| Compound | Space group | measured | Method | Remark | Result |
|---|---|---|---|---|---|
| intermetallic Ni4PtGa | Imma | - | r²SCAN | - | cell volume per atom 11.9 Å^3/atom |
| cesium cadmium molybdenum fluoride (CsCdMoF6) | Imma | - | r²SCAN+U | - | asymptotic Curie temperature -3.1 K |
| rhodium iridium chloride (RhIrCl6) | C2 | - | r²SCAN + spin-orbit coupling | - | spin-orbit-induced spin splitting in the valence band 120 meV; spin splitting of the conduction band 14 meV; CB spin-splitting coefficient α 0.08 eV Å |
| barium neptunium zirconium oxide (Ba4NpZr3O12) | Im-3m | - | r²SCAN | - | net magnetic moment μ 0.00 μB per atom |
| TlOsOCl4 | C2/m | - | r²SCAN+rVV10 | - | avg. Bader vol. (Tl) 26.4 Å^3; avg. Bader vol. (Os) 12.2 Å^3; avg. Bader vol. (O) 12.1 Å^3; avg. Bader vol. (Cl) 25.8 Å^3 |
| NbV2O6 | P1 | - | r²SCAN+U | - | C11 266 GPa; C12 99.8 GPa; C13 100 GPa; C22 220 GPa; C23 99.5 GPa; C33 292 GPa |
| intermetallic Ag5Ga3 | Pmm2 | - | r²SCAN | - | theoretical band gap 0.00 eV |
| intermetallic NiCuIn3 | Imma | - | r²SCAN | - | lightness (L*) 81; a* value 2; CIE 1976 b* coordinate 0.00; C* 3 |
| Ca(AsF6)(BF4) | Pnma | - | r²SCAN | - | minimum boron–fluorine bond distance d_min 1.39 Å; minimum arsenic–fluorine bond distance d_min 1.71 Å; minimum calcium–fluorine bond distance d_min 2.31 Å |
| yttrium iridium germanide (Y6IrGe2) | P-62m | - | r²SCAN | - | V_zz(Ge) 1.81 ×10²¹ V/m²; EFG asymmetry (Ge) 0.00; absolute value of the nuclear quadrupole coupling constant of germanium 8.59 MHz; highest-frequency Ge NQR line 1.43 MHz |
| Cs2TeCl4F2 | I4/mmm | - | r²SCAN+rVV10 | - | electron mass m* in the basal (ab) plane 0.60 m0; electron effective mass along the c axis 24 m0 |
| copper protactinium fluoride (Cu2PaF8) | Fmm2 | - | r²SCAN+U | - | cell volume per atom 12.9 Å^3/atom |
| lithium hafnium fluoride (Li2HfF6) | P-31m | - | r²SCAN | - | C11 111 GPa; C12 33.0 GPa; C13 47.3 GPa; C33 130 GPa; C44 53.3 GPa; C15 -9.7 GPa |
| strontium chromium oxide (Sr3Cr2O8) | P-1 | - | r²SCAN+U | - | avg. Bader vol. (Sr) 16.3 Å^3; avg. Bader vol. (Cr) 7.4 Å^3; avg. Bader vol. (O) 14.6 Å^3 |
| Zr6AsCl15 | Im-3m | - | r²SCAN | - | minimum zirconium–arsenic bond distance d_min 2.50 Å; minimum zirconium–chlorine bond distance d_min 2.56 Å |
| magnesium manganese tungsten oxide (MgMn2WO6) | P2_1/c | - | r²SCAN+U | - | largest on-site spin moment (sphere-integrated) 4.19 Bohr magnetons; average spin splitting in the highest 1 eV of occupied states 0.037 eV; average spin splitting in the lowest 1 eV of unoccupied states 0.030 eV; E(best non-AM order) − E(best AM order) 0.6 meV per magnetic atom |
| Mg2Ni3Si Laves phase | - | - | r²SCAN | - | avg. Bader vol. (Mg) 5.5 Å^3; avg. Bader vol. (Ni) 16.8 Å^3; avg. Bader vol. (Si) 16.2 Å^3 |
| Hf2NbIr | P4/mmm | - | r²SCAN | - | Fermi-level density of states g(E_F) in the presence of SOC 0.93 per eV per atom; cohesive energy with SOC 6.71 eV/atom |
| calcium palladium germanide (Ca2Pd3Ge) | R-3m | - | r²SCAN | - | theoretical band gap 0.00 eV |
| C16H16N2O2Pd | P2_1/c | - | r²SCAN+rVV10 | - | m_h* (∥ b) 1.4 m0; effective mass of holes at 4° to the c-axis 32 m0 |
| lithium iron oxide (Li4FeO4) | P-1 | - | HSE | - | theoretical minimum direct energy gap 1.90 eV |
| calcium nickel silicide (CaNi5Si2) | Immm | - | r²SCAN | - | hyperbolic window width 0.00 eV; mean imaginary part of the interband dielectric function from 800 to 2500 nm 44 |
| bixbyite In2O3 | - | band gap = 2.95 eV (ceramic, diffuse reflectance) | HSE | - | theoretical band gap 2.60 eV |
| intermetallic Pr6Fe13Pb | I4/mcm | - | r²SCAN | 4f levels left out | theoretical band gap 0.00 eV |